DFT results

Experiment gives Si3N4 (phase not stated) a mean surface energy of 1.8 J/m² (clean powder). We ran r²SCAN on the (10-10) surface of alpha-Si3N4 (P31c) and found that its surface energy is 3.01 J/m2.

When the (100) surface plane of Al8Ge (I4/mmm, no. 139) (slab: large) is calculated with r²SCAN, the adsorption energy of F by r2SCAN is -1.763 eV.

When Cu3Te2 (P4mm, no. 99) is calculated with r²SCAN (remark: +1.01 eV on another face), the adsorption energy of H less that of CO by r2SCAN is 1.46 eV.

When CdSiAsP (I2_12_12_1, no. 24) is calculated with r2SCAN+rVV10, without spin-orbit coupling, averaged at 300 K, over all directions, the mean hole mass is 0.39 mₑ.

When the (10-13) surface plane of ThHf2N3 (P-3m1, no. 164) is calculated with r²SCAN, the surface energy is 1.79 J/m2.

When Ba2CoO4 (P21/c) is measured, the volume is 16.64 Å³/atom (293 K, diffraction). We ran r²SCAN on Ba2CoO4 (I4/mmm, no. 139) and found that its volume is 15.0 Å³/atom.

We ran r²SCAN on Zr3NbC4 (R-3m, no. 166) and found that its volume is 12.6 Å³/atom.

We ran r²SCAN on rock-salt DySe and found that its volume is 23.5 Å³/atom.

We ran r²SCAN on MnNi6Zn (P4/mmm, no. 123) and found that its mean energy of a set of vacancies is 1.73 eV.

When ordered AgInTe1.5S0.5 (C2, no. 5) is calculated with r2SCAN+rVV10, the shear modulus is 14 GPa and the Young's modulus is 37 GPa.

We ran r²SCAN on Cu6TaNbSe8 (F-43m) and found that its shear modulus is 25 GPa and its Young's modulus is 61 GPa.

When the (111) surface plane of NiGaGe (F-43m, no. 216) is calculated with RPA, on RPBE's structures, the adsorption energy of CO in the RPA is -0.91 eV.

When Hf3Fe8Sn (R3m, no. 160) is calculated with r²SCAN, the magnetic moment is 1.33 μB/atom.

When the (100) surface of DyPd7Au4 (P-1) is calculated with RPBE, the surface energy is 0.87 J/m2.

We ran r²SCAN on Dy2RhAl4Si2 (I4/mmm, no. 139) and found that its formation energy is -0.79 eV/atom.

When Os5Pt (Cmmm) is calculated with r2SCAN, harmonic, the lowest optical phonon at Γ (negative if imaginary) by r2SCAN is 86 cm⁻¹, the highest phonon at Γ without the LO shift by r2SCAN is 201 cm⁻¹, the lowest phonon among the waves that double the cell (negative if imaginary) by r2SCAN is 78 cm⁻¹, the most imaginary phonon (negative, or 0 if there is none) by r2SCAN is 0 cm⁻¹, the top of the phonon spectrum by r2SCAN is 201 cm⁻¹ and the mean phonon frequency by r2SCAN is 143 cm⁻¹.

We ran r²SCAN on the (110) surface plane of Rh2CdGe (P4/mmm, no. 123) and found that its work function is 4.51 eV.

We ran r2SCAN+U on the (211) surface plane of Y16CrMo15O48 (P-1, no. 2) and found that its surface energy is 1.71 J/m2.

When Rh3S8 (R-3, no. 148) is calculated with r²SCAN, the volume is 16.7 Å³/atom.

We ran RPBE on LiAg3In (P21/m) (remark: −0.40 eV and −0.37 eV on other faces) and found that its adsorption energy of OH by RPBE is -0.19 eV.

We ran r²SCAN on the (102) surface plane of Y3PtAg2 (P4/mmm, no. 123) and found that its surface energy is 1.17 J/m2.

We ran r²SCAN on Rh_i in rhodarsenide (Rh2As) and found that its binding energy of one added Rh atom is -2.62 eV, its volume that one added Rh atom takes up is 32.5 Å³ and its change of the cell's net moment with one Rh atom added is 0.00 μB.

When the (211) surface plane of YMg4Ga2 (P4_2/mnm, no. 136) is calculated with r²SCAN (remark: on (211), next to Ga, Mg and Y, at a higher saddle than the lowest, with the bond at 1.92 Å), the transition-state energy for splitting N2 in r2SCAN is 0.073 eV.

When Tl2TeO2F4 (C2/m) is calculated with HSE06+D3, the calculated band gap is 4.70 eV.